Computed values

When NH6AsO4 (I-42d) is measured, the formation enthalpy is -1059.8 kJ/mol, or -0.91534 eV/atom (single crystal, 298.15 K). According to B3LYP, monoammonium arsenate (space group I-42d) has a formation energy from the elements of -0.86 eV atom⁻¹.
At the HSE06, corrected for spin-orbit coupling level, BiCdO2Cl (space group P21/m) shows a formation energy from the elements of -1.13 eV atom⁻¹.
According to r2SCAN0, cerium cobalt boride (CeCo3B2) (space group P6/mmm) has a formation energy from the elements of -0.26 eV atom⁻¹.
At the PET-OMATPES (a learned potential that was trained on r2SCAN), at its own relaxed structure and not DFT's level, intermetallic Pd2Al (space group Pnma) shows a formation energy from the elements of -0.84 eV atom⁻¹.
According to r²SCAN, intermetallic TiAu2 (space group I4/mmm) has a formation energy from the elements of -0.48 eV atom⁻¹.
Experiment gives CaCl2 (Pnnm) a formation enthalpy of -795 kJ/mol (hydrophilite, 298 K). At the BEEF-vdW level, orthorhombic calcium dichloride (space group Pnnm) shows a formation energy from the elements of -2.61 eV atom⁻¹.
As measured, CaMoO4 (I41/a) has a formation enthalpy of -1546 kJ/mol (tetragonal, 298 K). According to optB88-vdW, powellite (calcium molybdenum oxide) has a formation energy from the elements of -2.82 eV atom⁻¹.
At the GGA-PBEsol level, Lu5In3 (space group P63/mcm) shows a formation energy from the elements of -0.36 eV atom⁻¹.
At the vdW-DF3-opt2 level, TlAsS2 (space group P21/c) shows a formation energy from the elements of -0.29 eV atom⁻¹.
As measured, BaCO3 (Pnma) has a formation enthalpy of -1216.3 kJ/mol, or -2.5212 eV/atom (witherite, 298 K). At the revTPSS level, aragonite-type barium carbonate shows a formation energy from the elements of -2.28 eV atom⁻¹.
According to optB86b-vdW, Zr2Ag (space group I4/mmm) has a formation energy from the elements of -0.12 eV atom⁻¹.
According to vdW-DF3-opt2, C14 ScFe2 (space group P6_3/mmc) has a formation energy from the elements of -0.29 eV atom⁻¹.
In experiments on MnAl2O4 (Fd-3m), the formation enthalpy is -501.4 kcal/mol (spinel, 298 K). At the BEEF-vdW level, manganese(II) aluminate spinel (space group Fd-3m) shows a formation energy from the elements of -2.63 eV atom⁻¹.
As measured, CrF3 (R-3c) has a formation enthalpy of -266.1 kcal/mol, or -2.885 eV/atom. At the r²SCAN level, chromic fluoride (space group R-3c) shows a formation energy from the elements of -3.12 eV atom⁻¹.
According to rVV10, monoclinic perovskite bismuth manganese trioxide (space group C2/c) has a formation energy from the elements of -1.59 eV atom⁻¹.
Experiment gives Cr5Si3 (I4/mcm) a formation enthalpy of -50.5 kcal/mol, or -0.274 eV/atom (298 K). At the optB88-vdW level, chromium silicide (Cr5Si3) (space group I4/mcm) shows a formation energy from the elements of -0.21 eV atom⁻¹.
In the lab, VB2 (P6/mmm) shows a formation enthalpy of -203.76 kJ/mol (298 K). According to GGA-PBE, AlB2-type VB2 (space group P6/mmm) has a formation energy from the elements of -0.74 eV atom⁻¹.
Experimentally, GdPd (Cmcm) has a formation enthalpy of -165 kJ/mol (by direct synthesis calorimetry). According to PET-OMat (a learned potential that was trained on PBE), at its own relaxed structure and not DFT's, intermetallic GdPd (space group Cmcm) has a formation energy from the elements of -0.88 eV atom⁻¹.
Experimentally, CoSi (P213) has a formation enthalpy of -24 kcal/mol (FeSi type). According to LDA, B20 cobalt monosilicide (space group P2_13) has a formation energy from the elements of -0.77 eV atom⁻¹.
Measurements on BaCrO4 (Pnma) find a formation enthalpy of -1446 kJ/mol (298 K). According to revPBE, barium chromate(VI) (space group Pnma) has a formation energy from the elements of -2.33 eV atom⁻¹.
At the revPBE level, Li2WO3(TeO3) (space group P2_1/c) shows a formation energy from the elements of -1.75 eV atom⁻¹.
Experiment gives ZnAl2O4 (Fd-3m) a formation enthalpy of -2071.1 kJ/mol (cubic, 298 K). At the r2SCAN+D3 level, zinc aluminate spinel (space group Fd-3m) shows a formation energy from the elements of -2.93 eV atom⁻¹.
According to revPBE+D3, defect chalcopyrite mercury gallium sulfide has a formation energy from the elements of -0.59 eV atom⁻¹.
Measurements on MgTi2O5 (Cmcm) find a formation enthalpy of -2509 kJ/mol (298 K, NIST-JANAF thermochemical tables). At the PBE0 level, karrooite (MgTi2O5) (space group Cmcm) shows a formation energy from the elements of -3.17 eV atom⁻¹.